Simulation summary

crystal	symmetry	system	functional	calculated bandgap energy [eV]	expt.
cubic BAs	No. 216	external pressure of 6 GPa	PBE0@PBE	2.4	BAs (F-43m) at ambient pressure: band gap 1.8 eV (approximate value)
AlCuO2	No. 194	lattice fixed to that of CuGaO2	PBE0	3.9	-
InAgCs2Cl6 double perovskite	No. 225	lattice fixed to that of Cs2AgBiCl6	HSE06@PBE	2.4	-
C15 Pt2La	-	-	PBE	0.0	band gap 0 eV (a metal, no gap)